{"compound": "sillenite-type Bi12GeO20", "method": "r2SCAN", "maximum thickness-shear electromechanical coupling coefficient k² [%]": 12.3, "max. clamped-film piezoelectric constant e31,f [C/m²]": 1.48, "largest ratio of the squared effective piezoelectric coefficient e31,f to the absolute permittivity [GPa]": 6.3}
{"compound": "cobalt platinum oxide CoPt3O6", "space_group": "Cmmm, No. 65", "method": "r2SCAN+U", "formation energy [eV/atom]": -0.87}
{"compound": "LaZn2", "space_group": "Imma", "method": "r2SCAN", "superconducting gap variation across the Fermi surface (r2SCAN, SOC-corrected where applicable) [%]": 30, "clean-limit London penetration depth (r2SCAN, with any spin-orbit correction) [nm]": 75, "clean-limit coherence length (r2SCAN, with any SOC correction) [nm]": 37, "λ_ep⟨(ħω)²⟩ in r²SCAN, including any correction for spin–orbit coupling [meV²]": 119, "ω_ln [meV]": 9.1}
{"compound": "C1 N2 Ti6(110) surface", "space_group": "P42/mnm, No. 136", "method": "r2SCAN", "work function φ [eV]": 3.55}
{"compound": "orthorhombic CaZrO3", "method": "HSE06", "calculated minimum direct band gap [eV]": 5.64}
{"compound": "TaGa2", "space_group": "Pnma", "system": "(012) surface", "method": "r2SCAN", "work function φ [eV]": 4.39}
{"compound": "rock-salt ScS", "space_group": "Fm-3m", "system": "spin-orbit: if heavy", "method": "isotropic Eliashberg theory in r2SCAN", "isotropic Migdal–Eliashberg critical temperature [K]": 8.5, "observed": "superconducting temperature = 4.8 K (by specific heat, on a polycrystal)"}
{"compound": "palladium gold boride Pd4AuB", "space_group": "C2/c, No. 15", "method": "r2SCAN", "D_calc [g/cm3]": 12.28, "decomposition energy ΔE_d (compound minus competing phases) [meV atom⁻¹]": -4, "E_coh per atom [eV/atom]": 4.57, "density of states at the Fermi level [per eV per atom]": 0.30}
{"compound": "Br1 F4 Na1(001) surface", "space_group": "I4/mcm, No. 140", "method": "r2SCAN+rVV10", "surface energy per unit area [J/m^2]": 0.36}
{"compound": "intermetallic La4SnBi2", "space_group": "I-42d, No. 122", "method": "r2SCAN+rVV10", "total magnetic moment per atom [μ_B/atom]": 0.26}
{"compound": "LaIr2O6", "space_group": "P-31m", "method": "r2SCAN", "modulus of elasticity in shear [GPa]": 43, "Young's modulus (Y) [GPa]": 118}
{"compound": "As1 Be1 Ge1 P1(221) surface", "space_group": "Cc, No. 9", "method": "r2SCAN+rVV10", "surface energy per unit area [J/m^2]": 1.23}
{"compound": "ordered Hg0.8Cd0.2Se", "space_group": "I-4m2, No. 119", "method": "HSEsol", "calculated bandgap [eV]": 0.00}
{"compound": "C40 NbSi2", "space_group": "P6222", "method": "r2SCAN, at 300 K with vibrations", "r2SCAN volume at room temperature including vibrational effects [Å3/atom]": 14.69, "observed": "volume = 14.60 Å³/atom (diffraction)"}
{"compound": "niobium vanadium silicide Nb2V3Si4", "space_group": "P21/c, No. 14", "system": "(10-1) slab", "method": "r2SCAN", "work function φ [eV]": 3.96}
{"compound": "Al1 Mg2 N4 Sb1", "space_group": "Pmn21, No. 31", "method": "HSE06", "calculated bandgap [eV]": 3.09}
{"compound": "NiGeO3", "space_group": "R-3", "system": "(0001) surface", "method": "r2SCAN", "ionization energy [eV]": 5.34}
{"compound": "tetragonal PbVO3", "method": "HSE06", "calculated minimum direct band gap [eV]": 3.32}
{"compound": "intermetallic SrCdBi2", "space_group": "I4/mmm, No. 139", "method": "r2SCAN", "formation energy [eV/atom]": -0.58}
{"compound": "Ge2 In1 Li1 Se6(010) surface", "space_group": "Cc, No. 9", "method": "r2SCAN", "surface energy per unit area [J/m^2]": 0.30}
{"compound": "Cs2AgInCl6 double perovskite", "method": "DD-r2SCANH with spin-orbit coupling", "calculated bandgap [eV]": 3.89}
{"compound": "nickel bismuth sulfide Ni3Bi2S2", "space_group": "C2/m, No. 12", "method": "r2SCAN", "ω_p,mid/ω_p,max (principal values)": 0.94, "solar-weighted absorptance of a planar surface [%]": 44, "daylight transmittance at a film thickness of 200 nm [%]": 0.00, "Q_LSP (−ε′/ε″) at 555 nm": 0.00, "555 nm reflectivity [%]": 50, "reflectance contrast between polarisations at 555 nm [points]": 7}
{"compound": "zinc hafnium nitride ZnHfN2", "space_group": "P3m1, No. 156", "method": "an optimally tuned hybrid (PBE-based)", "tuned short-range exact-exchange admixture [%]": 19.2, "second central moment of the Wannier function used in the tuning procedure [Å²]": 1.79}
{"compound": "Cd3 S1 Te2", "space_group": "P3m1, No. 156", "method": "G₀W₀@r2SCAN (with r2SCAN's spin-orbit coupling added)", "calculated smallest direct gap from G0W0 with spin-orbit coupling [eV]": 0.94, "calculated ΔE_g (direct minus fundamental, SOC-corrected G0W0) [eV]": 0.00}
{"compound": "scandium hafnium nitride ScHf6N8", "space_group": "Fm-3m, No. 225", "method": "the Boltzmann equation for a metal (on r2SCAN's electron-phonon coupling, with PBEsol's spin-orbit correction)", "electron mean free path λ at room temperature (r2SCAN, with any SOC correction) [nm]": 10.1, "resistivity due to electron-phonon scattering at room temperature [μΩ cm]": 16.83, "ρ(300 K) for 8 nm × 8 nm wire (r2SCAN, SOC-corrected where applicable) [μΩ cm]": 27.0, "electron transport relaxation time τ_tr at room temperature (Drude model, r2SCAN, incl. any SOC correction) [fs]": 9.7, "r2SCAN electrical resistivity anisotropy ratio (max/min, including any SOC correction)": 1.00, "lowest principal value of ρ_e-ph at room temperature from r2SCAN with any correction for spin-orbit interaction [μΩ cm]": 16.83}
{"compound": "platinum iridium oxide PtIrO4", "space_group": "Cmmm, No. 65", "method": "r2SCAN", "calculated bandgap [eV]": 0.00}
{"compound": "Al1 N1 O1 Zn1", "space_group": "P3m1, No. 156", "method": "DD-RSH-CAM with spin-orbit coupling", "calculated bandgap [eV]": 4.95}
{"compound": "Ga2SiS", "space_group": "I-42d", "method": "HSE06 with spin-orbit coupling where it matters, over all directions", "m_e* [m_e]": 0.46}
{"compound": "Ba3NiO5", "space_group": "I4/mcm", "method": "r2SCAN", "modulus of elasticity in shear [GPa]": 35, "Young's modulus (Y) [GPa]": 92}
{"compound": "Ba5SbTe2I2", "space_group": "C2/m", "system": "start: r²SCAN", "method": "G₀W₀@r2SCAN", "quasiparticle residue Z_F at the Fermi surface in G₀W₀ starting from r2SCAN": 0.658, "Fermi-level band narrowing in r2SCAN-based single-shot GW [%]": -4, "occupied bandwidth from G₀W₀ on top of r²SCAN [eV]": 0.54}
{"compound": "Mg5Pd10Si16", "space_group": "F-43m", "method": "r2SCAN", "proportion of the positive part of the thermal expansion coefficient α at room temperature cancelled by phonons with Grüneisen parameter γ < 0, from the r2SCAN functional [%]": 0.00, "mean linear thermal expansion coefficient at room temperature within the full quasi-harmonic approximation (r2SCAN) [ppm/°C]": 10.5}
{"compound": "intermetallic PtAu2Sn4", "space_group": "C2/m, No. 12", "method": "r2SCAN+rVV10, from the optical spectrum", "intraband plasma frequency [eV]": 5.95}